Simulation summary

Ta2O5 (Pmmn), (010) surface, 19.7 Å film
functional: PW91
E_vac − E_VBM: 5.38 eV

AlN, (11-20) film, about 11 Å thick, with In for the outermost Al
functional: PBEsol
E_vac − E_VBM: 5.17 eV

BaBiO₂Cl (#63), (100) face, film thickness 8.7 Å
functional: PBEsol+D3(BJ)
E_vac − E_VBM: 4.63 eV

orthorhombic GeSe, 2D sheet, 1 layer thick
functional: rev-vdW-DF2
E_vac − E_VBM: 4.68 eV
measured: GeSe (orthorhombic (GeS-type, Pnma)): ionisation energy = 5.47 eV (photoemission)

Al₃PAs₂ (#156), (112̄0) face, film thickness 5.9 Å
functional: HSE03
E_vac − E_VBM: 5.77 eV

ZB InP, (110) face, film thickness 8.4 Å
functional: PBE
E_vac − E_VBM: 5.24 eV
measured: ionisation energy = 5.85 eV ((110) face, photoemission)

Bi₂BrI₂Cl₃, 2D sheet
functional: PBEsol
remark: doubtful
E_vac − E_VBM: 7.06 eV

4H-GaSe, 2D sheet, 1 layer thick
functional: rev-vdW-DF2
E_vac − E_VBM: 6.03 eV
measured: GaSe (phase not stated): ionisation energy = 5.4 eV

YScAlN₃ (#156), (112̄0) face, film thickness 9.5 Å
functional: PBE
E_vac − E_VBM: 3.15 eV

YCoO₃ (#167), (112̄0) face, film thickness 10.7 Å
functional: PBEsol
E_vac − E_VBM: 5.19 eV

ordered Mg₀.₅Zn₀.₅Se (#156), (112̄0) face, film thickness 4.1 Å
functional: HSE06@PBE
E_vac − E_VBM: 6.92 eV

zinc-blende AlAs (#216), (110) face, film thickness 6.1 Å
functional: PBE
E_vac − E_VBM: 5.36 eV
measured: AlAs (F-43m): ionisation energy = 6 eV

W3S4Se2 (Cm), sheet, 1 layer
functional: LDA
remark: doubtful
E_vac − E_VBM: 5.59 eV

wurtzite ZnS (#186), (112̄0) face, film thickness 3.8 Å
functional: PBE
E_vac − E_VBM: 6.26 eV
measured: ZnS (phase not stated): ionisation energy = 7.5 eV

stishovite (SiO2) (P42/mnm), (001) surface, 4.0 Å film
functional: PBEsol
E_vac − E_VBM: 6.94 eV
measured: SiO2 (amorphous): ionisation energy = 9.4 eV

GeSb₂Se₄, 2D sheet
functional: rev-vdW-DF2
remark: doubtful
E_vac − E_VBM: 5.01 eV